compound  symmetry  case  functional  remark  computed band gap [eV]  experiment
trimanganese tellurate  #148  under biaxial strain of -2.25% in the (11-20) plane  DFT (PBEsol)  not the ground state  0.00  Mn3TeO6 (R-3): optical gap 2.6 eV (from a plot for an indirect gap, at room temperature, by diffuse reflectance, on a powder)
6H-SiC  P63mc  -  TPSS  -  1.99  band gap 3.0 eV (6H, 300 K)
cooperite (platinous sulfide)  -  -  DFT (r2SCAN)  -  0.70  band gap 0.64 eV (thermal gap)
Ga2NAs  Cm  +1% biaxial strain in the (001) plane, other dimensions held  DFT (PBEsol)  -  0.00  -